crystal & symmetry & system & functional & remark & result & experiment \\
\hline
trigonal TaVN₂ & P3m1 & [0001] axis strained uniaxially by -1% & WC & - & average DOS within approximately ±0.4 eV of the Fermi level 0.554 states/eV per atom & - \\
L10 NiFe & P4/mmm & uniaxial strain ∥ [001]: +1.6%, transverse dimensions constant & PBE & - & average DOS within approximately ±0.2 eV of the Fermi level 0.648 states/eV per atom; Fermi velocity averaged over the Fermi surface 4.681 10⁵ m/s; spin polarization near the Fermi level -45.28 %; maximum spin magnetic moment on a single atom 2.657 Bohr magnetons; strain energy 2.391 meV atom⁻¹; applied uniaxial stress (σ > 0 for tension) 4.511 GPa & unstrained Fe0.5Ni0.5 (alloy, Fm-3m): ordered moment 2.54 μB (single crystal, for Fe, 300 K, disordered, neutron scattering) \\
SnMgO2 & P4/nmm & - & rev-vdW-DF2 & - & calculated band gap 1.55 eV & - \\
rhombohedral Fe₄O₃S₃ & R32 & at a pressure of 5 GPa & PBEsol & not the ground state & magnetization M 0.40 μ_B/atom & - \\
cubic perovskite BaTiO₃ & - & [001] axis strained uniaxially by -2% & HSE06 & - & calculated band gap 3.18 eV & unstrained BaTiO3 (Pm-3m): band gap 3.41 eV (thermal gap from high-temperature equilibrium conductivity (above 600 C), conductivity minimum vs PO2) \\
Ag3Ga3Sn2 & Pmm2 & at 0.5 GPa & PBE & - & volume per atom 20.7 Å³ per atom & - \\
monoclinic Sc₃AlB₂N₆ & Cm & - & PET-OMAD-S (machine-learned potential) & - & volume per atom 12.3 Å³ per atom & - \\
trigonal ZnCd₅Te₆ & P31m & biaxial ε_∥ = -1%, (0001) plane & WC & - & strain energy 1.375 meV atom⁻¹; average of the two in-plane principal stresses (tension taken as positive) -0.757 GPa & - \\
monoclinic HfZrCl₈ & P2 & - & HSE06@PBE & - & calculated band gap 5.21 eV & - \\
monoclinic PbCdS₂ & Cm & - & r2SCAN+rVV10 & - & mass density 6.724 g/cm³; mean nearest-neighbour distance 2.681 angstrom; unit cell dimension a 11.81 angstrom; length of lattice vector b 3.926 angstrom; c lattice constant 4.087 angstrom; conventional unit-cell parameter β 90.03 deg & - \\
Ga3AlP4 & Cm & -1% biaxial strain in the (010) plane & SevenNet-0 (machine-learned potential) & - & strain energy 1.555 meV atom⁻¹; average of the two in-plane principal stresses (tension taken as positive) -1.195 GPa & - \\
hexagonal CaMg₄Mn & P6̄m2 & - & MACE-MPA-0 (machine-learned potential) & - & polycrystalline shear modulus in the Voigt-Reuss-Hill approximation 9.74 GPa; Hill-averaged Young's modulus 26.37 GPa; elastic stiffness constant C11 52.65 GPa; elastic stiffness constant C12 29.95 GPa; elastic stiffness constant C13 16.17 GPa; elastic stiffness constant C33 44.80 GPa & - \\
NbWMoSi6 & Fmm2 & +1.2% biaxial strain in the (001) plane & PBE & - & average DOS within approximately ±0.2 eV of the Fermi level 0.300 states/eV per atom; strain energy 6.005 meV atom⁻¹; average of the two in-plane principal stresses (tension taken as positive) 5.740 GPa & - \\
In4AsSb3 & Amm2 & on the lattice of Ga4AsSb3 & PBEsol & - & lowest q = 0 optical phonon frequency ν_opt (minus sign if imaginary) -39.30 1/cm & - \\
rhombohedral GeTe & - & - & PET-MAD-S 1.6 (machine-learned potential) & - & B_0 31 GPa & bulk modulus 35 GPa (synchrotron powder XRD in a diamond anvil cell) \\
4H-SiC & - & at a pressure of 9 GPa & AM05 & - & mean electronic dielectric constant ε_∞ 7.104 & SiC (4-layer polytype, P63mc) at ambient pressure: electronic permittivity 6.78 (along c, fit to measured refractive indices) \\
trigonal InAlN₂ & P3m1 & [0001] axis strained uniaxially by +1.5% & PBEsol & - & volume per atom 13.0 Å³ per atom & - \\
ZnWO4 & P2/c & -1% uniaxial strain along [010] & PBE & doubtful & hole effective mass (harmonic mean over directions) 1.657 m0 & - \\
tetragonal SrCaRuO₄ & I4mm & - & PBE & - & magnetization M 0.04 μ_B/atom & - \\
benitoite (BaTiSi₃O₉) & - & biaxial ε_∥ = +1%, (101̄0) plane & optB88-vdW & - & calculated direct band gap 3.153 eV & - \\
orthorhombic EuPtAlGe₂ & Imm2 & - & MACE-MPA-0 (machine-learned potential) & - & formation energy per atom -0.76 eV atom⁻¹ & - \\
CoNi2Al3 & P4/mmm & +2% biaxial strain in the (001) plane, other dimensions held & PBEsol & - & average DOS within approximately ±0.4 eV of the Fermi level 0.496 states/eV per atom; spin polarization near the Fermi level 6.17 %; maximum spin magnetic moment on a single atom 0.431 Bohr magnetons; strain energy 10.24 meV atom⁻¹; average of the two in-plane principal stresses (tension taken as positive) 7.048 GPa & - \\
LaGaSc2O6 & R3 & -1.2% biaxial strain in the (10-10) plane & PBE & - & volume per atom 12.2 Å³ per atom & - \\
hexagonal NbReS₂Se₂ & P6̄m2 & biaxial ε_∥ = -1.5%, (0001) plane & PBE+D3(BJ) & - & average DOS within approximately ±0.2 eV of the Fermi level 0.789 states/eV per atom; strain energy 6.445 meV atom⁻¹; average of the two in-plane principal stresses (tension taken as positive) -3.351 GPa & - \\
tetragonal Pt₂Ag₂AlAs & P4mm & biaxial ε_∥ = -1%, (100) plane & revPBE & - & calculated band gap 0.00 eV & - \\
SnTiO₃ & - & 2D slab, lattice parameters set to SnHfO₃ values & SCAN & - & calculated direct band gap 2.044 eV & - \\
ScInGaN3 & C2/m & - & PET-OMat-S (machine-learned potential) & - & formation energy per atom -0.52 eV atom⁻¹ & - \\
fcc Cu & - & - & LDA & - & unit cell dimension a 3.524 angstrom; mass density 9.642 g/cm³; mean nearest-neighbour distance 2.492 angstrom; shortest bond length from Cu to its first coordination sphere 2.492 angstrom; maximum distance from Cu to its first-shell neighbors 2.492 angstrom & a = 3.582 Å (180 K, diffraction), density 8960 kg/m³, or 8.96 g/cm³ (at STP) \\
tetragonal Nb₂S₅ & I4/mmm & at a pressure of 2 GPa & GFN1-xTB (tight binding) & - & average DOS within approximately ±0.2 eV of the Fermi level 0.658 states/eV per atom & - \\
monoclinic NbAsP & Cm & - & MS2 & doubtful: it includes the strain energy of another functional's geometry & formation energy per atom -0.64 eV atom⁻¹ & - \\
trigonal InGaN₂ & P3m1 & [0001]–[11̄00] shear strain: +2.4% & GW (G0W0@PBE) & - & calculated direct band gap 0.942 eV & In0.5Ga0.5N (alloy, wurtzite, P63mc): band gap 1.75 eV (film, 295 K, optical absorption) \\
orthorhombic tridymite (SiO2) & C2221 & - & PBE & - & volume per atom 15.5 Å³ per atom & volume 15.08 Å³/atom (diffraction) \\